ZnLa₂O₄ (I4/mmm) / AM05 / computed lowest direct band-gap energy E_dir: 2.706 eV
In₂GaAlN₄ (P3m1), biaxial ε∥ = +1%, (112̄0) plane / HSE06@PBE / computed lowest direct band-gap energy E_dir: 1.397 eV
MoTeSe, 2D sheet / GGA-PBEsol (remark: doubtful: the gap is so narrow that the bands may be crossed or inverted) / computed lowest direct band-gap energy E_dir: 0.302 eV
K₂Na₂H₄SeS₃ (Cm), [100]–[010] shear strain: +4.5% / LAK / computed lowest direct band-gap energy E_dir: 3.599 eV
vacancy-ordered double perovskite Cs₂SnI₆, -1% [001] uniaxial strain / HSE06 / computed lowest direct band-gap energy E_dir: 0.711 eV
MgZnAl₄O₈ (F4̄3m), biaxial ε∥ = +0.75%, (001) plane / PBE0@PBE / computed lowest direct band-gap energy E_dir: 6.822 eV
W2MoSi6 (C222) / HSEsol / computed lowest direct band-gap energy E_dir: 1.028 eV
ordered Mg₀.₇₅Zn₀.₂₅O (Imm2) / HSE06@PBE / computed lowest direct band-gap energy E_dir: 4.299 eV
Na4TiP2O9 (Cmme) / HSEsol / computed lowest direct band-gap energy E_dir: 4.552 eV
AlSb (F-43m) / GW (G0W0 from PBE) / computed lowest direct band-gap energy E_dir: 1.939 eV; vs expt.: smallest direct gap 2.22 eV (300 K)
HfO₂, 2D sheet / HSE03 / computed lowest direct band-gap energy E_dir: 6.462 eV
LaScO₃ (P3m1) / GGA-PBE / computed lowest direct band-gap energy E_dir: 3.677 eV; vs expt.: LaScO3 (Pnma): band gap 6.0 eV (onset of optical conductivity)
InGa₄YN₆ (P3m1), biaxial ε∥ = -1.5%, (0001) plane / WC / computed lowest direct band-gap energy E_dir: 0.696 eV
MgCdSn₂O₆ (R3), [112̄0]–[0001] shear strain: +5.4% / HSE06@PBE / computed lowest direct band-gap energy E_dir: 3.186 eV
SnPtS₂Se₂, 2D sheet / r²SCAN / computed lowest direct band-gap energy E_dir: 1.637 eV
ordered Sn₀.₂Si₀.₈C (R3m) / WC / computed lowest direct band-gap energy E_dir: 2.559 eV
WMoS2Se2 (Cm) / PBE+D3(BJ) / computed lowest direct band-gap energy E_dir: 1.365 eV; vs expt.: WMoS2Se2 (alloy, P63/mmc): optical gap 1.74 eV (nanostructure, UV-Vis absorbance)
rutile TiO₂ / GW (G0W0 from PBEsol) / computed lowest direct band-gap energy E_dir: 3.348 eV; vs expt.: smallest direct gap 3.2 eV (rutile)
RbBe2BO3F2 (R32), at 5 GPa / LDA / computed lowest direct band-gap energy E_dir: 6.730 eV; vs expt.: RbBe2BO3F2 (R32) at ambient pressure: optical gap 8.18 eV (UV absorption edge)
zincblende CdS / GW (G0W0 from PBE) / computed lowest direct band-gap energy E_dir: 1.938 eV; vs expt.: band gap 2.42 eV (sphalerite, 298 K)
KNbO₃ (P4mm) / GW (G0W0 from PBE) / computed lowest direct band-gap energy E_dir: 3.593 eV
ordered Hf₀.₅Zr₀.₅Se₂, 2D sheet, uniaxial strain εxx = +1.5%, x ∥ shortest lattice vector / HSE06 / computed lowest direct band-gap energy E_dir: 1.145 eV
BaSrZr₂O₆ (Amm2), biaxial ε∥ = +3%, (010) plane / WC / computed lowest direct band-gap energy E_dir: 3.223 eV
SnSSe, sheet / PW91 / computed lowest direct band-gap energy E_dir: 1.089 eV